DFT results

PET-OMat-S (machine-learned potential) gives cubic Heusler Mn3Ge (space group Fm-3m) a V/N of 11.8 Å³ per atom.
revPBE predicts that cubic Fe (space group Fm-3m) (remark: doubtful) has a V/N of 10.4 Å³ per atom. Experiment gives Fe (Im-3m) a volume of 11.84 Å³/atom (diffraction).
PET-OMat-S (machine-learned potential) gives Ag2NiSn (space group Pmn21) a V/N of 17.0 Å³ per atom.
SevenNet-l3i5 (machine-learned potential) gives open-framework Si (Si24) (space group Cmcm) a V/N of 22.0 Å³ per atom. Measurements on Si (Fd-3m) find a volume of 20.02 Å³/atom (298 K, diffraction).
DFT (PBE) predicts that L12 ScPt3 has a V/N of 16.0 Å³ per atom. Experimentally, it has a volume of 15.50 Å³/atom (diffraction).
PET-OMat-S (machine-learned potential) predicts that CuAu-type In0.5Ga0.5P has a V/N of 23.6 Å³ per atom.
DFT (PBE) gives In3Ga2PAs4 (space group Imm2) a V/N of 26.6 Å³ per atom.
DFT (PBE) predicts that MnP-type PtGe (space group Pnma) has a V/N of 17.0 Å³ per atom. Experimentally, it has a volume of 16.08 Å³/atom (diffraction).